Comparing methods with experiment: volume

CN3SO2F3 (P21/c): calculated: r²SCAN+rVV10 13.48 Å³/atom | expt.: 14.50 Å³/atom (150 K, diffraction)
Tl3Fe2S4 (Pnma): calculated: r²SCAN 25.15 Å³/atom | expt.: 24.50 Å³/atom (diffraction)
Cu(ClO4)2·8H2O (P21/c): calculated: r²SCAN+rVV10 9.4 Å³/atom | expt.: 9.87 Å³/atom (273 K, diffraction)
NbS2Cl2 (C2/m): calculated: HSE06+D3(BJ) 20.45 Å³/atom; MS2 23.97 Å³/atom; GGA-PBEsol 22.86 Å³/atom; DFT-LDA 20.05 Å³/atom; r²SCAN 23.02 Å³/atom | expt.: 21.75 Å³/atom (diffraction); 21.90 Å³/atom (diffraction)
Tutton salt Cs2Cr(SO4)2·6H2O: calculated: r²SCAN+U 12.02 Å³/atom | expt.: 11.99 Å³/atom (293 K, diffraction)
Li2CrO4 (R-3): calculated: r²SCAN+U 12.45 Å³/atom; r²SCAN 12.45 Å³/atom | expt.: 12.68 Å³/atom (diffraction)
YbAuIn2 (Cmcm): calculated: GGA-PBEsol 22.6 Å³/atom; GGA-PBE 24.05 Å³/atom; r²SCAN 23.18 Å³/atom; HSE 23.88 Å³/atom; r²SCAN+SOC 22.93 Å³/atom | expt.: 23.16 Å³/atom (diffraction)
EuH2 (Pnma): calculated: r²SCAN+rVV10 13.1 Å³/atom; GGA-PBEsol 12.38 Å³/atom; HSE 14.03 Å³/atom; GGA-PBE 13.26 Å³/atom; r²SCAN 13.36 Å³/atom | expt.: 14.20 Å³/atom (diffraction)
alpha-MnGa2S4: calculated: r²SCAN 20.98 Å³/atom | expt.: 20.77 Å³/atom (diffraction)
Na4Cu(P3O9)2·4H2O (P-1): calculated: r²SCAN 10.85 Å³/atom; r²SCAN+U 10.84 Å³/atom | expt.: 11.05 Å³/atom (diffraction); 11.08 Å³/atom (diffraction)
stannite Cu2CdSnSe4 (I-42m): calculated: GGA-PBEsol 24.05 Å³/atom; PBE0 24.78 Å³/atom; HSE 24.82 Å³/atom; DFT-LDA 23.4 Å³/atom; r²SCAN 24.55 Å³/atom | expt.: 24.26 Å³/atom (diffraction)
maricite NaMnPO4 (Pnma): calculated: r²SCAN 11.82 Å³/atom; r²SCAN+U 11.42 Å³/atom | expt.: 11.46 Å³/atom (diffraction)
chalcopyrite ZnSnAs2: calculated: HSE12s+SOC 25.5 Å³/atom; GGA-PBEsol 25.08 Å³/atom; HSE 25.5 Å³/atom; GGA-PBE 26.28 Å³/atom; DFT-LDA 24.29 Å³/atom | expt.: 25.04 Å³/atom (diffraction)
BaMn(CO3)F2 (P63/m): calculated: r²SCAN 12.85 Å³/atom; r²SCAN+U 12.89 Å³/atom; r²SCAN+rVV10 12.58 Å³/atom | expt.: 12.95 Å³/atom (diffraction)
RbHoO2 (R-3m): calculated: GGA-PBE 17.27 Å³/atom; r²SCAN 16.81 Å³/atom | expt.: 16.76 Å³/atom (diffraction)
C6H6O3 (P-1): calculated: r²SCAN+rVV10 8.69 Å³/atom | expt.: 9.52 Å³/atom (296 K, diffraction)